First-principles data

compound, symmetry, system, functional, remark, result, lab value
low quartz (SiO₂), -, C_O-S_O associate, DFT-HSE06, C_O–S_O(-1) has rearranged away from the named sites, binding energy for C_O′ + S_O× -> (C_O–S_O)′ (energy cost of separating the pair) 0.93 eV, -
Cr₄AlNiS₈(3 1 0) surface, No. 216, "NiCrS₂ (out of NiAlCr₂S₄) termination above half a plane of Cr₂S₄, AlCrS₂ (out of NiAlCr₂S₄) and Cr₂S₄, from the bulk band edges", DFT-HSE06, -, electron affinity (EA) 4.03 eV, -
Pt₂Si, No. 139, -, DFT-r2SCAN, -, formation enthalpy -0.77 eV per atom, "formation enthalpy -190 kJ/mol (298.15 K, calorimetry)"
Nb3SeI3Br4, P3m1, -, DFT-HSE06, -, calculated monolayer bandgap E_g 1.61 eV, -
CdGeAsP, I212121, "(011) surface, ending in half a plane of As over Cd, from the bulk band edges", DFT-HSE06, -, electron affinity (EA) 3.73 eV, -
Nb2.25V0.75B4, Immm, random alloy, DFT-r2SCAN, -, mean atomic volume 10.0 Å3/atom, -
GdK₃As₂S₈(1 1 0) surface, No. 15, "K termination above As, from the bulk band edges", DFT-HSE06, -, ionization energy 6.17 eV, -
Cs2Ac2ZrSe6, C2/m, Cs on Ac's site, r2SCAN+rVV10 with HSE06 band edges, further charges may be stable, "ZPL energy for electron capture by the 0 charge state 1.56 eV; relaxation energy for electron capture in charge state 0 1.20 eV; average vibrational quantum for electron capture by a centre of charge 0 23 meV; HR factor S, lower limit (e⁻ capture, charge state 0) 52.4; classical barrier for nonradiative electron capture in the 0 charge state 0.03 eV", -
monoclinic HfO₂, No. 14, Ba_Hf-Sn_Hf associate, DFT-HSE06, the host may rearrange around Ba_Hf–Sn_Hf(0); the host may rearrange around Ba_Hf(0), binding energy for Ba_Hf× + Sn_Hf× -> (Ba_Hf–Sn_Hf)× (energy cost of separating the pair) 0.62 eV, -
NiGeO3, R-3, "(01-12) surface, ending in O over O and NiGe, from the bulk band edges", DFT-HSE06, -, electron affinity (EA) 3.00 eV, -
Rb₂GeS₃(1 1 1̄) surface, No. 12, "Rb termination above S, from the bulk band edges", r2SCAN+rVV10, -, ionization energy 4.81 eV, -
MgCuLaS₃(0 0 1) surface, No. 11, S termination above MgS, DFT-r2SCAN, -, Δz of surface S (positive away from the slab center) 0.06 Å, -
ReUC₂, No. 62, -, DFT-r2SCAN, -, electronic density of states N(E_F) with SO coupling 0.46 per eV per atom, -
beta-Lu₂Si₂O₇(1 1 1) surface, -, O termination above LuO, DFT-r2SCAN, -, surface energy per unit area 1.40 J/m^2, -
Ga₅Sc₃O₁₂, No. 230, "V_Sc, in the growth limit that most favours this defect", r2SCAN with HSE06 band edges, -, E_form at the VBM (q = +3) 2.92 eV; E_form at the VBM (q = +1) 4.61 eV; E_form at the VBM (q = -1) 6.93 eV; E_form at the VBM (q = -2) 8.30 eV; E_form at the VBM (q = -3) 10.16 eV, -
CaSiB₂O₆, No. 148, "Ge_B, in the growth limit that most favours this defect", r2SCAN with HSE06 band edges, -, E_form at the VBM (q = +1) -2.24 eV; E_form at the VBM (q = 0) 2.93 eV; E_form at the VBM (q = -1) 7.75 eV, -
TaLaBa₂O₆, No. 14, Mg_La, r2SCAN with HSE06 band edges, -, free-to-bound emission linewidth at 300 K (electron capture in charge state 0) 0.67 eV, -
ordered CdTe₀.₅Se₀.₅(112̄0) surface, No. 160, "Cd₂TeSe termination above Cd₂TeSe, from the bulk band edges", DFT-HSE06, -, electron affinity (EA) 4.65 eV, -
CoAl6Si2, P-62m, "(10-10) surface, ending in Al over Si", DFT-r2SCAN, -, electron work function 4.06 eV, -
rhombohedral Ca3SiO5, R3m, "Ca vacancy, site 9b at 0.17 0.83 0.78", DFT-HSE06, "The perfect crystal gains by a distortion that a defect or a carrier set off in another calculation, so it is probably unstable at 0 K, and these numbers are for the undistorted form", (−2/−1) CTL above the VBM 1.38 eV; (−2/−1) CTL below the CBM 3.44 eV, -
cubic perovskite SrNbO3, Pm-3m, dilute Co solute, DFT-r2SCAN, it replaces Nb, enthalpy of solution at saturation 1.87 eV; ΔV -3.6 Å³ per solute atom; solute magnetic moment 2.2 Bohr magnetons, -
Rb₂PtC₄N₄(1 0 1) surface, No. 74, "N termination above Rb, from the bulk band edges", DFT-HSE06, -, ionization energy 6.69 eV, -
Zr2O(PO4)2, Cmce, "(201) surface, ending in O (out of ZrO) over 2 O, OP, Zr (out of ZrO) and O, from the bulk band edges", DFT-HSE06, -, ionization energy 9.42 eV, -
InYTeS, No. 160, -, r2SCAN+rVV10, -, energy of exfoliation 25.5 meV/Å^2; exfoliation energy per atom 97 meV atom⁻¹; exfoliation energy without layer relaxation 30.8 meV/Å^2; interlayer binding energy for an energetically more favourable stacking 25.8 meV/Å^2, -